{"formula": "Ca4I5Cl3", "sg": "Cm", "xc": "HSE06+D3(BJ)", "bulk modulus [GPa]": 17}
{"formula": "lanthanum oxytelluride (La2O2Te)", "sg": "I4/mmm", "xc": "DFT-PBEsol", "calculated band gap [eV]": 2.02}
{"formula": "AlGaP2O8", "sg": "C2", "xc": "r2SCAN+D3(BJ)-ATM", "static permittivity": 4.4}
{"formula": "LuNbGe4", "sg": "Amm2", "xc": "DFT-r2SCAN", "remark": "without LO-TO splitting", "top optical phonon [cm⁻¹]": 241}
{"formula": "MgCdSe2", "sg": "P-4m2", "case": "+0.75% biaxial strain in the (100) plane", "xc": "DFT (LDA)", "volume [Å³ per atom]": 26.6}
{"formula": "MgHgZn2Te4", "sg": "P-4m2", "xc": "DD-r2SCANH", "calculated smallest direct gap [eV]": 1.857}
{"formula": "PdTeSe", "sg": "P3m1", "xc": "PBEsol+DMFT", "largest lasting moment of a d shell in the paramagnet [μB]": 0.028, "largest instantaneous moment of a d shell [μB]": 0.875, "mass enhancement of the quasiparticles": 1.025}
{"formula": "PtCu", "sg": "Pm-3m", "xc": "DFT-HSE06", "volume [Å³ per atom]": 13.5}
{"formula": "CaPt3Ga4", "sg": "P4/mmm", "xc": "DFT-PBEsol", "remark": "without LO-TO splitting", "top optical phonon [cm⁻¹]": 207}
{"formula": "disilver sulfide (Ag2S)", "sg": "P212121", "xc": "DFT-PBEsol", "volume [Å³ per atom]": 17.4, "experiment": "Ag2S (P21/c): volume 17.97 Å³/atom (diffraction)"}
{"formula": "TaNb2Au6", "sg": "R-3m", "case": "at 2 GPa", "xc": "DFT-HSE06", "density of states within about 0.2 eV of the Fermi level [states/eV per atom]": 0.213}
{"formula": "Tl2AsBi", "sg": "I-42d", "xc": "DFT-PBEsol", "remark": "doubtful: two programs disagree under PBEsol; metallic, and in good metals electrons carry most of the heat; the lattice part leaves out scattering by electrons, so may be too high", "lattice thermal conductivity along the c axis at 300 K [W/(m K)]": 0.429}
{"formula": "TiNbMoPt", "sg": "F-43m", "xc": "BEEF-vdW", "energy of formation [eV per atom]": -0.40}
{"formula": "Cs3GaF6", "sg": "P-1", "xc": "DFT-r2SCAN", "mean electronic relative permittivity": 2.240, "long-wavelength refractive index (mean over directions)": 1.497}
{"formula": "MgIn2GeN4", "sg": "I-42m", "xc": "DFT-PBEsol", "mean electron mass [electron masses]": 0.11}
{"formula": "Cd2SnS2Te", "sg": "P3m1", "xc": "PET-MAD-S 1.6 (machine-learned potential)", "lowest optical phonon at the zone centre (negative if imaginary) [cm⁻¹]": 40.20}